PET-OMAD-S (machine-learned potential) predicts that rhombohedral Pt3NiAl4 [R3] (-0.5% isotropic strain within the (0001) plane) has an atomic volume of 13.8 Å³ per atom. PET-OMAD-S (machine-learned potential) predicts that In2SbBi [R3m] has an atomic volume of 36.2 Å³ per atom. PBE predicts that orthorhombic NaZnHCl2 [Pmmm] (P = 10 GPa) has an atomic volume of 14.8 Å³ per atom. PBEsol predicts that monoclinic Au3Ag4In5 [Cm] has an atomic volume of 19.7 Å³ per atom. PET-MAD-S 1.6 (machine-learned potential) predicts that tetragonal SrCaF4 [P4/mmm] has an atomic volume of 14.8 Å³ per atom. revPBE+D3(BJ) gives orthorhombic SnO2 [Imma] an atomic volume of 21.5 Å³ per atom. Experiment gives SnO2 (P42/mnm) a volume of 11.91 Å³/atom (diffraction). PBE gives cubic NbAg3 [Pm-3m] an atomic volume of 18.3 Å³ per atom. PET-OMAD-S (machine-learned potential) predicts that wurtzite CdSe [P63mc] has an atomic volume of 28.2 Å³ per atom. In experiments on CdSe (P63mc), the volume is 28.05 Å³/atom (diffraction). r²SCAN predicts that trigonal CoZr3Ni2Si3 [P3m1] has an atomic volume of 16.5 Å³ per atom. PET-MAD-S 1.6 (machine-learned potential) predicts that monoclinic Sc2AlN3 [C2/c] (+0.5% isotropic strain within the (100) plane) has an atomic volume of 10.4 Å³ per atom. PET-OMAD-S (machine-learned potential) predicts that Cu2Te [C2/c] has an atomic volume of 23.5 Å³ per atom. PBEsol gives Al [Fm-3m] (-2.4% biaxial strain in the (110) plane) an atomic volume of 15.9 Å³ per atom. In experiments on unstrained Al (Fm-3m), the volume is 16.60 Å³/atom (diffraction).